Computed values

Sc3Te (Cmcm)
functional: DFT (r2SCAN)
remark: without LO-TO splitting
highest phonon wavenumber at q = 0 (without LO–TO splitting): 241 cm-1

orthorhombic Zr$_3$AgAu$_5$Al$_3$ (No. 44)
functional: r²SCAN+rVV10
computed band-gap energy: 0.0 eV

MnLi5 (Cmmm)
functional: hybrid DFT (HSE06)
remark: not the ground state; doubtful: it relaxed to a cell whose proportions differ from the given one's by over 8%
DOS within ~0.2 eV of E$_F$: 0.404 states/eV per atom
spin polarization near the Fermi level: -12.94 %
largest local magnetic moment (spin contribution): 4.836 μ_B

tetragonal La$_4$SnSe$_3$ (No. 139)
functional: OFR2
DOS within ~0.4 eV of E$_F$: 0.457 states/eV per atom

tetragonal CaMgGe (No. 129)
functional: DFT (PBEsol)
highest zone-center phonon frequency of the computed cell: 303.8 cm-1

orthorhombic ordered In$_{0.5}$Al$_{0.5}$P$_{0.5}$Sb$_{0.5}$ (No. 25), -1% biaxial strain in the (001) plane
functional: SevenNet-l3i5+D3(BJ) (machine-learned potential)
total energy per atom referenced to zero strain: 1.369 meV/atom
half-trace of the in-plane stress tensor (compression negative): -0.815 GPa

Cd4SeTe3 (Pm), -1.5% biaxial strain in the (001) plane, other dimensions held
functional: GLLB-SC
computed band-gap energy: 1.1 eV

orthorhombic Mg$_2$PdO$_4$ (No. 65)
functional: DFT (r2SCAN)
formation energy: -2.0 eV/atom

hexagonal MoAs (No. 187)
functional: PET-OMAD-S (machine-learned potential)
C$_{44}$: 135.8 GPa
ν (Hill average): 0.287
longitudinal acoustic velocity (polycrystalline average): 5.854 km/s
isotropic aggregate V$_S$: 3.199 km/s
Debye temperature (elastic): 423.8 K

corundum-type Ga$_2$O$_3$, +4.5% uniaxial strain along [1-100], other dimensions held
functional: DFT (PBEsol)
low-frequency dielectric constant: 18
experiment: Ga2O3 (alpha, corundum, R-3c): static permittivity = 12.14 (film, in the basal plane, 300 K, infrared ellipsometry with LST relation)

cubic Sr$_3$SbBr$_3$ (No. 221)
functional: HISS
C$_{44}$: 12.54 GPa
ν (Hill average): 0.237
longitudinal acoustic velocity (polycrystalline average): 3.655 km/s
isotropic aggregate V$_S$: 2.146 km/s
Debye temperature (elastic): 210.8 K

rhombohedral ordered PbS$_{0.2}$Se$_{0.6}$Te$_{0.2}$ (No. 160)
functional: DFT (r2SCAN)
remark: doubtful
average electron effective mass: 0.16 m₀

trigonal SrCa$_2$P$_2$ (No. 164)
functional: hybrid DFT (HSE06)
computed band-gap energy: 2.3 eV

Si3Ge2Sn (I-4m2), +2.4% uniaxial strain along [001], other dimensions held
functional: DFT (r2SCAN)
total energy per atom referenced to zero strain: 5.162 meV/atom
uniaxial stress σ (positive in tension): 3.091 GPa

Sc3ZrSn2 (P-4m2)
functional: PET-OMAD-S (machine-learned potential)
lowest zone-center optical phonon frequency (negative if imaginary): 87.92 cm-1

CdSiPBi (I212121)
functional: DFT (r2SCAN)
highest zone-center phonon frequency of the computed cell: 413.4 cm-1

orthorhombic HfW$_2$N$_2$ (No. 71)
functional: PET-MAD-S 1.6 (machine-learned potential)
formation energy: -0.6 eV/atom

orthorhombic Nb$_2$Al$_3$ (No. 43)
functional: DFT (PBEsol)
electron-phonon coupling parameter: 0.583
electron mean free path at 300 K: 2.754 nm

trigonal K$_2$BaO$_2$ (No. 164)
functional: DFT (PBEsol)
low-frequency dielectric constant: 23

orthorhombic CN (No. 58), -1% uniaxial strain along [010]
functional: B3LYP
remark: without LO-TO splitting
highest phonon wavenumber at q = 0 (without LO–TO splitting): 1366 cm-1
experiment: unstrained CN (Pbca): highest zone-centre phonon = 2340 cm⁻¹ (20 K, Raman spectroscopy)

cubic TiNbAl$_4$ (No. 216), on the lattice of LuNbAl4
functional: DFT (r2SCAN)
lowest zone-center optical phonon frequency (negative if imaginary): 109.0 cm-1

trigonal Ag$_2$HfBr$_6$ (No. 162)
functional: HSE06+D3
average volume per atom: 30 Å³/atom

zinc blende AlAs, -1.5% uniaxial strain along [110]
functional: DFT (PBEsol)
remark: without LO-TO splitting
highest phonon wavenumber at q = 0 (without LO–TO splitting): 357 cm-1
experiment: unstrained AlAs (zinc blende, F-43m): highest zone-centre phonon = 363 cm⁻¹ (Raman)

Sn3Cu2In (P-6m2)
functional: mBEEF
remark: doubtful: it includes the strain energy of another functional's geometry
formation energy: 0.2 eV/atom

Ag2In (Cmcm), +0.75% biaxial strain in the (001) plane
functional: DFT (PBEsol)
remark: doubtful: the k-mesh, or the interpolation on it, may be too coarse
lowest zone-center optical phonon frequency (negative if imaginary): 66.27 cm-1

tetragonal Au$_2$AgIn$_2$Sn (No. 115), -2.25% biaxial strain in the (001) plane, other dimensions held
functional: HSE12s
remark: without LO-TO splitting
highest phonon wavenumber at q = 0 (without LO–TO splitting): 162 cm-1

cubic BaWF$_6$ (No. 225), -2% uniaxial strain along [001]
functional: DFT (PBEsol)
remark: without LO-TO splitting
highest phonon wavenumber at q = 0 (without LO–TO splitting): 638 cm-1

tetragonal WIr (No. 141)
functional: r²SCAN-L
average volume per atom: 15 Å³/atom
experiment: WIr (Pmma): volume = 14.78 Å³/atom (diffraction)

orthorhombic ordered CuSn$_{0.5}$Si$_{0.5}$O$_3$ (No. 25)
functional: PBEsol+U
remark: not the ground state; doubtful: it relaxed to a cell whose proportions differ from the given one's by over 8%
largest local magnetic moment (spin contribution): 0.753 μ_B

tetragonal Ta$_2$Cr (No. 129)
functional: GAM
bulk modulus B: 207 GPa

tetragonal PtRh$_3$Cu$_2$Al$_6$ (No. 107)
functional: r²SCAN+SOC
average volume per atom: 13 Å³/atom

tetragonal TaCu$_2$Al (No. 99)
functional: DFT (PBEsol)
average volume per atom: 14 Å³/atom